Calculated properties

Compound	Symmetry	System	experiment	Theory	Remark	Result
Ca2YCu3	No. 123	lattice fixed to that of Ca2YZn3	-	HSE06	-	density of states within about 0.2 eV of the Fermi level 0.669 states/eV per atom
ScTa3Zr2	No. 189	-	-	LDA	-	density of states within about 0.2 eV of the Fermi level 1.345 states/eV per atom
MoNiRu	No. 187	-	-	HSE06	-	density of states within about 0.2 eV of the Fermi level 0.966 states/eV per atom; mean Fermi velocity 3.904 10⁵ m/s; shear modulus (Hill average) 48.65 GPa; Young's modulus (Hill average) 138.1 GPa; elastic constant C11 409.4 GPa; elastic constant C12 268.9 GPa
Nb2VSi2	No. 127	-	-	PBEsol	-	density of states within about 0.2 eV of the Fermi level 0.769 states/eV per atom; shear modulus (Hill average) 127.7 GPa; Young's modulus (Hill average) 317.3 GPa; elastic constant C11 355.3 GPa; elastic constant C12 131.2 GPa; elastic constant C13 139.7 GPa
TaW2Si6	No. 21	-	-	LDA	-	density of states within about 0.2 eV of the Fermi level 0.250 states/eV per atom
AgCu2SbTe4	No. 121	P = 2 GPa	-	TASK	-	density of states within about 0.2 eV of the Fermi level 0.108 states/eV per atom
B1 zinc telluride	-	-	-	r2SCAN	-	density of states within about 0.2 eV of the Fermi level 0.463 states/eV per atom
Ti2GeN	No. 194	-	-	MS-PBEl	-	density of states within about 0.2 eV of the Fermi level 0.475 states/eV per atom
PbFeO3	Pm-3m	-	PbFeO3 (charge-ordered orthorhombic perovskite superstructure, Cmcm): ordered moment 3.8 μB (for Fe, 2 K, neutron powder diffraction)	rSCAN	-	density of states within about 0.2 eV of the Fermi level 0.184 states/eV per atom; spin polarisation near the Fermi level 19.58 %; largest spin moment on one atom 3.340 μB
NiB4	R-3m	+2% biaxial strain in the (0001) plane	-	HSE06	-	density of states within about 0.2 eV of the Fermi level 0.113 states/eV per atom; energy relative to the unstrained cell 7.416 meV/atom; mean in-plane stress, positive in tension 8.200 GPa
VFe4Pd	F-43m	-	-	OFR2	doubtful	density of states within about 0.2 eV of the Fermi level 0.891 states/eV per atom; spin polarisation near the Fermi level -13.53 %; largest spin moment on one atom 1.969 μB
CdWN2	No. 186	lattice fixed to that of ZnWN2	-	r2SCAN	-	density of states within about 0.2 eV of the Fermi level 0.046 states/eV per atom
SrMgAu5	No. 119	-	-	OFR2	-	density of states within about 0.2 eV of the Fermi level 0.363 states/eV per atom
Mg2LiAg	No. 225	lattice fixed to that of Mg2PtAg	-	BLYP	-	density of states within about 0.2 eV of the Fermi level 0.337 states/eV per atom; mean Fermi velocity 10.24 10⁵ m/s
MoZn2	R-3m	on the lattice of MoPd2	-	r2SCAN	-	density of states within about 0.2 eV of the Fermi level 0.499 states/eV per atom; mean Fermi velocity 5.081 10⁵ m/s; Drude plasma energy (mean over directions) 5.105 eV; Drude plasma energy (in the basal plane) 5.493 eV; Drude plasma energy (along c) 4.224 eV; resistivity times mean free path, ρλ (mean over directions) 10.80 10⁻¹⁶ Ω m²
BaTaO3	Pm-3m	on the lattice of BaScO3	-	PBEsol	-	density of states within about 0.2 eV of the Fermi level 0.248 states/eV per atom; Drude plasma energy (mean over directions) 4.733 eV; resistivity times mean free path, ρλ (mean over directions) 15.46 10⁻¹⁶ Ω m²